First-principles data

monoclinic Pb₂YSbO₆ (C2/m, no. 12)
functional: r²SCAN
a-axis length: 10.04 Å
unit cell dimension b: 5.853 Å
cell parameter along the c axis: 5.954 Å

monoclinic ordered Ga₀.₂₅Al₀.₇₅As (Cm, no. 8)
functional: r²SCAN
a-axis length: 26.30 Å
unit cell dimension b: 4.015 Å
cell parameter along the c axis: 6.953 Å

tetragonal copper zinc tin selenide (Cu₂ZnSnSe₄) (I4̄2m, no. 121), Ir_Cu, 1 of 8 replaced
functional: r²SCAN
a-axis length: 5.718 Å
cell parameter along the c axis: 11.41 Å
average distance from the dopant site to its 4 nearest neighbors: 2.410 Å
volumetric strain based on volume per atom: 0.895 %

orthorhombic NiTiSi (Pnma, no. 62)
functional: r²SCAN
a-axis length: 6.127 Å
unit cell dimension b: 3.642 Å
cell parameter along the c axis: 6.967 Å
observed: a = 6.148, b = 3.67, c = 7.017 Å (diffraction, on the paper's own axes)

Ba4LaRu3O12 (R-3m), Mo substituting for Ru (site 1 of 2), 1 in 6
functional: r²SCAN
remark: not the ground state
a-axis length: 5.952 Å
cell parameter along the c axis: 29.87 Å
average distance from the dopant site to its 6 nearest neighbors: 1.971 Å
volumetric strain based on volume per atom: 0.534 %

hexagonal Au₂Nb (P6/mmm, no. 191), Fe_Au, 1 of 18 replaced
functional: r²SCAN
a-axis length: 4.648 Å
cell parameter along the c axis: 2.736 Å
average distance from the dopant site to its 11 nearest neighbors: 2.832 Å
volumetric strain based on volume per atom: -0.852 %

tetragonal ordered Hf₀.₅Zr₀.₂₅Ti₀.₂₅O₂ (P4̄2m, no. 111), Nb_Ti, 1 of 4 replaced
functional: HSE06
a-axis length: 5.064 Å
cell parameter along the c axis: 5.049 Å
average distance from the dopant site to its 4 nearest neighbors: 1.967 Å
volumetric strain based on volume per atom: 0.551 %

Sb4S3Se3 (P21/m)
functional: r2SCAN+D3(BJ)
a-axis length: 11.31 Å
unit cell dimension b: 3.903 Å
cell parameter along the c axis: 11.70 Å

HfVO4 (C2/m), Bi substituting for V, 1 in 6
functional: HSE06
a-axis length: 12.76 Å
unit cell dimension b: 3.878 Å
cell parameter along the c axis: 6.799 Å
average distance from the dopant site to its nearest neighbor: 2.040 Å
volumetric strain based on volume per atom: 4.097 %

orthorhombic AgRbH₂Br₄ (I222, no. 23), Cl_Br, 1 of 16 replaced
functional: r²SCAN
a-axis length: 6.351 Å
unit cell dimension b: 8.068 Å
cell parameter along the c axis: 8.732 Å
average distance from the dopant site to its nearest neighbor: 1.369 Å
volumetric strain based on volume per atom: -0.179 %

orthorhombic ordered CdS₀.₇₅Se₀.₂₅ (Pmn2₁, no. 31)
functional: r²SCAN
a-axis length: 8.413 Å
unit cell dimension b: 7.286 Å
cell parameter along the c axis: 6.843 Å

monoclinic hafnium triselenide (HfSe₃) (P2₁/m, no. 11), La_Hf, 1 of 8 replaced
functional: r2SCAN+D3(BJ)
a-axis length: 5.415 Å
unit cell dimension b: 3.787 Å
cell parameter along the c axis: 9.606 Å
average distance from the dopant site to its 8 nearest neighbors: 3.020 Å
volumetric strain based on volume per atom: 3.620 %

hexagonal gallium sesquisulfide, Te_S (site 3 of 3), 1 of 18 replaced
functional: r²SCAN
a-axis length: 6.547 Å
cell parameter along the c axis: 18.19 Å
average distance from the dopant site to its 2 nearest neighbors: 2.499 Å
volumetric strain based on volume per atom: 2.647 %

orthorhombic WUB₄ (Cmmm, no. 65), Zr_U, 1 of 4 replaced
functional: PBEsol
a-axis length: 7.303 Å
unit cell dimension b: 9.314 Å
cell parameter along the c axis: 3.573 Å
average distance from the dopant site to its 18 nearest neighbors: 2.782 Å
volumetric strain based on volume per atom: -1.103 %

W3B (Cmcm)
functional: r²SCAN
a-axis length: 3.127 Å
unit cell dimension b: 9.224 Å
cell parameter along the c axis: 7.385 Å

orthorhombic In₄NP₂As (Pmm2, no. 25), S_P, 1 of 8 replaced
functional: r²SCAN
a-axis length: 4.056 Å
unit cell dimension b: 8.165 Å
cell parameter along the c axis: 5.682 Å
average distance from the dopant site to its 4 nearest neighbors: 2.629 Å
volumetric strain based on volume per atom: 0.576 %

In3AlAs2Sb2 (Pm), Hg substituting for In (site 3 of 3), 1 in 12
functional: r²SCAN
a-axis length: 7.650 Å
unit cell dimension b: 4.383 Å
cell parameter along the c axis: 7.654 Å
average distance from the dopant site to its 4 nearest neighbors: 2.709 Å
volumetric strain based on volume per atom: -0.385 %

monoclinic Al₂Pt₇Ca₃ (C2/m, no. 12)
functional: r²SCAN
a-axis length: 9.570 Å
unit cell dimension b: 5.525 Å
cell parameter along the c axis: 8.869 Å

monoclinic IrRb₂O₂F₄ (C2/m, no. 12), Se_O, 1 of 8 replaced
functional: r²SCAN
a-axis length: 10.34 Å
unit cell dimension b: 6.132 Å
cell parameter along the c axis: 4.902 Å
average distance from the dopant site to its nearest neighbor: 2.315 Å
volumetric strain based on volume per atom: 5.325 %

monoclinic Pd₇Pt₅ (Cm, no. 8)
functional: r²SCAN
a-axis length: 11.74 Å
unit cell dimension b: 3.924 Å
cell parameter along the c axis: 8.750 Å

cubic AlPt₃ (Pm3̄m, no. 221), Pd_Al, 25% Pd-doped
functional: r²SCAN
a-axis length: 3.902 Å
average distance from the dopant site to its 12 nearest neighbors: 2.781 Å
volumetric strain based on volume per atom: 0.945 %

Ta3B2 (P4/mbm), Ir substituting for Ta (6-fold site), 1 in 18
functional: r²SCAN
a-axis length: 6.169 Å
cell parameter along the c axis: 3.279 Å
average distance from the dopant site to its 6 nearest neighbors: 2.471 Å
volumetric strain based on volume per atom: -0.709 %

MgSiO3 post-perovskite (Cmcm), Zr substituting for Mg, 1 in 12
functional: HSE06
a-axis length: 2.685 Å
unit cell dimension b: 9.235 Å
cell parameter along the c axis: 6.668 Å
average distance from the dopant site to its 8 nearest neighbors: 2.278 Å
volumetric strain based on volume per atom: 2.228 %

chalcopyrite zinc silicon diarsenide (I4̄2d, no. 122)
functional: HSE06
a-axis length: 5.624 Å
cell parameter along the c axis: 10.92 Å
observed: a = 5.61, c = 10.88 Å (chalcopyrite, 298 K)

α′-InAg₃ (Pm3̄m, no. 221), Lu_Ag, 1 of 24 replaced
functional: r²SCAN
a-axis length: 4.213 Å
average distance from the dopant site to its 12 nearest neighbors: 3.039 Å
volumetric strain based on volume per atom: 1.995 %

tetragonal ordered Zr₀.₅Ti₀.₅IrCoZn (P4̄m2, no. 115), Na_Zr, 1 of 4 replaced
functional: r²SCAN
a-axis length: 4.259 Å
cell parameter along the c axis: 6.091 Å
average distance from the dopant site to its 8 nearest neighbors: 2.669 Å
volumetric strain based on volume per atom: -0.703 %

rhombohedral ordered Sn₀.₄Ge₀.₆Te (R3m, no. 160), Bi_Ge (site 3 of 3), 8.33% Bi-doped
functional: r2SCAN+rVV10
a-axis length: 4.309 Å
cell parameter along the c axis: 54.94 Å
average distance from the dopant site to its 3 nearest neighbors: 3.049 Å
volumetric strain based on volume per atom: 1.299 %

tetragonal Ga₂IrRuSr (I4̄m2, no. 119)
functional: r²SCAN
a-axis length: 4.292 Å
cell parameter along the c axis: 10.42 Å

trigonal Cu₄Ag₅ (P31m, no. 157)
functional: r²SCAN
a-axis length: 4.836 Å
cell parameter along the c axis: 6.607 Å

orthorhombic Ni₂Co₃Fe₃ (Fmmm, no. 69)
functional: PBEsol
a-axis length: 6.929 Å
unit cell dimension b: 7.018 Å
cell parameter along the c axis: 7.045 Å
theoretical density: 8.952 g/cc
mean nearest-neighbour distance: 2.466 Å
mean Ni–neighbor distance (12 nearest neighbors): 2.474 Å

MoMnAs (F-43m)
functional: r²SCAN
a-axis length: 5.609 Å
theoretical density: 8.500 g/cc
mean nearest-neighbour distance: 2.429 Å
shortest interatomic distance d_min: 2.429 Å

tetragonal Ni₈PdPtFe₂ (P4/mmm, no. 123)
functional: r²SCAN
a-axis length: 3.646 Å
cell parameter along the c axis: 10.49 Å